DFT (r2SCAN) run on post-perovskite MgGeO3 (Cmcm), +2.25% uniaxial strain along [010] finished: lowest optical phonon at the zone centre (negative if imaginary) = 114.0 cm⁻¹, mean electronic relative permittivity = 3.659, long-wavelength refractive index (mean over directions) = 1.913 [experiment: unstrained MgGeO3 (phase not stated): refractive index = 1.741 (at 589 nm, least principal value)]
MACE-MPA-0 (machine-learned potential) run on RuIn2 (P4/mmm) finished: formation energy = -0.09 eV/atom
HSE06+D3(BJ) run on ordered BiPTe2I1.5Br0.5 (Cm, no. 8) finished: electron effective mass = 0.31 m_e
rev-vdW-DF2 run on GeC (P42/mnm, no. 136) finished: volume = 13.0 Å³/atom
PBEsol+SOC run on YCa2S3 (P-3m1, no. 164) finished: calculated band gap = 0.00 eV
optB88-vdW run on MnW2Se4Te2 (P3m1, no. 156) (remark: not the ground state) finished: density of states within about 0.2 eV of the Fermi level = 0.305 states/eV per atom, spin polarisation near the Fermi level = -14.13 %, largest spin moment on one atom = 1.773 μB
HSE06+D3(BJ) run on TaSe2 (R-3m), +3% biaxial strain in the (0001) plane, other dimensions held finished: lowest optical phonon at the zone centre (negative if imaginary) = 152.5 cm⁻¹
DFT-PBEsol run on TaZr2MoP4 (Pmm2) finished: formation energy = -1.06 eV/atom
r²SCAN+rVV10 run on IrMn2Ge (P4/mmm, no. 123) finished: density of states within about 0.2 eV of the Fermi level = 0.416 states/eV per atom, mean Fermi velocity = 4.408 10⁵ m/s, spin polarisation near the Fermi level = -32.32 %, largest spin moment on one atom = 3.670 μB
rVV10 run on Sn2Pt2S3Se5 (Pm) finished: mean distance from Pt to its 6 nearest neighbours = 2.525 Å
DFT-PBEsol run on IrLiRb2I5Br (Cm, no. 8) finished: formation energy = -1.10 eV/atom
DFT-PBEsol run on Ga5P4As (I-4) finished: static dielectric constant = 13.1
AM05 run on ordered Ba0.5Ca0.5HOAt (Cm, no. 8) finished: electron effective mass = 0.27 m_e
DFT (r2SCAN) run on ordered Ba0.75Sr0.25BrI (I4mm, no. 107) finished: volume = 38.1 Å³/atom
hybrid DFT (HSE06) run on wolframite-type MoMgO4 (remark: doubtful: it includes the strain energy of another functional's geometry) finished: formation energy = -2.27 eV/atom [experiment: MoMgO4 (C2/m): formation enthalpy = -329.9 kcal/mol, or -2.384 eV/atom (298 K)]
PET-OMAD-S (machine-learned potential) run on Mg3Cu2Sn (P4/mmm) finished: formation energy = -0.09 eV/atom
DFT (r2SCAN) run on Al2InBN4 (P-42m, no. 111), at 2.5 GPa finished: change in volume = -1.123 %
PET-MAD-S 1.6 (machine-learned potential) run on TiScMg (P3m1, no. 156) finished: lowest optical phonon at the zone centre (negative if imaginary) = 96.76 cm⁻¹
r²SCAN+rVV10 run on SnTiS3Te (P3m1, no. 156) finished: calculated band gap = 0.00 eV
OFR2 run on InPt5 (P2/m, no. 10) finished: volume = 15.7 Å³/atom
PBEsol+SOC run on ScGd3O (Pm-3m, no. 221) (remark: not the ground state) finished: density of states within about 0.2 eV of the Fermi level = 1.058 states/eV per atom, largest spin moment on one atom = 6.817 μB, largest orbital moment on one atom, in size = 0.056 μB
PET-MAD-S 1.6 (machine-learned potential) run on GaMo2 (I4/mmm, no. 139) finished: volume = 15.3 Å³/atom
SevenNet-l3i5 (machine-learned potential) run on ordered CuIn0.5Ga0.5TeSe (Fmm2, no. 42) finished: bulk modulus = 53 GPa
vdW-DF2 run on MgK2GeSeS3 (Cm, no. 8) finished: energy of mixing from K2MgGeSe4 and K2MgGeS4 in the I-42m structure = 4.885 meV/atom
hybrid DFT (HSE06) run on ordered Ba0.75Sr0.25GaSi (P-6m2, no. 187), -2.25% strain applied along the [0001] axis finished: lowest optical phonon at the zone centre (negative if imaginary) = -42.91 cm⁻¹
PET-MAD-S 1.6+D3(BJ) (machine-learned potential) run on InK4I3Br2 (C2/m, no. 12) finished: shear modulus (Hill average) = 7.12 GPa, Young's modulus (Hill average) = 18.43 GPa, highest zone-centre vibration of the computed cell = 135.5 cm⁻¹, energy of mixing from K4InBr5 and K4InI5 in the I4/m structure = 8.065 meV/atom, Poisson's ratio (Hill average) = 0.294, longitudinal speed of sound in a polycrystal = 2.677 km/s
DFT (r2SCAN) run on NiHg (Pm-3m, no. 221), -2.25% biaxial strain in (001), no Poisson relaxation finished: density of states within about 0.2 eV of the Fermi level = 0.556 states/eV per atom, mean Fermi velocity = 5.984 10⁵ m/s, energy relative to the unstrained cell = 14.43 meV/atom, mean in-plane stress, positive in tension = -7.383 GPa
DFT (r2SCAN) run on SiO2 (C2221, no. 20) (remark: without LO-TO splitting) finished: highest zone-center phonon = 1259 cm-1 [experiment: SiO2 (P42/mnm): highest zone-centre phonon = 966.2 cm⁻¹ (Raman)]
DFT-PBEsol run on NaBC (P-6m2, no. 187) finished: volume = 9.5 Å³/atom
DFT-PBEsol run on RhIrRuW (F222, no. 22) finished: density of states within about 0.4 eV of the Fermi level = 0.779 states/eV per atom, highest zone-centre vibration of the computed cell = 231.4 cm⁻¹
DFT (LDA) run on ordered Sc0.875Al0.125N (I4/mmm, no. 139) (remark: doubtful: it includes the strain energy of another functional's geometry) finished: formation energy = -2.25 eV/atom
PET-OMat-S (machine-learned potential) run on HCl (P63mc, no. 186) (remark: without LO-TO splitting) finished: highest zone-center phonon = 2843 cm-1 [experiment: HCl (Cmc21): highest zone-centre phonon = 2748 cm⁻¹ (77 K, vibrational spectroscopy)]